Q: What does PBEsol give for the neutral point defect V_N in AlIn3N4 (P-43m, cubic) (32-atom cell, from the pure elements)?
A: The defect formation enthalpy ΔHf is 1.95 eV.

Q: What does PBE+D3(BJ) give for the (11-20) surface plane of C3Si (R3m, rhombohedral) (4.2 Å film)?
A: The calculated band gap is 0.46 eV.

Task: estimate the MACE-MPA-0+D3(BJ) (machine-learned potential) result for an isolated sheet of SSe3Sn2 (Pm, monoclinic) (1 layer).
Answer: cleavage energy 0.37 J/m2

Task: estimate the optB88-vdW result for the neutral point defect Sn_Nb in A15 Nb3Sn (32-atom cell).
Answer: electronic DOS in a window of about ±0.4 eV centered on the Fermi energy 0.936 states/eV per atom

Task: estimate the PBEsol result for CSi (P63/mmc, hexagonal).
Answer: electronic DOS in a window of about ±0.2 eV centered on the Fermi energy 0.116 states/eV per atom

Q: What does PBE+D4 give for LaTe3 (Cmcm, orthorhombic) (remark: doubtful: it includes the strain energy of another functional's geometry)?
A: The ΔHf is -1.11 eV per atom.

Task: estimate the r2SCAN result for the neutral point defect V_Al (site 1 of 3) in Al2O3 (R-3, rhombohedral) (40-atom cell).
Answer: calculated largest energy gap near the Fermi level 6.420 eV and calculated gap between the highest occupied and lowest unoccupied levels 0.000 eV
When undoped Al2O3 (R-3c) is measured, the band gap is 9.0 eV.

Q: What does LDA give for the (0001) surface plane of β-N4Si3 (P63/m, hexagonal) (4.3 Å film)?
A: The E_vac − E_VBM is 6.05 eV.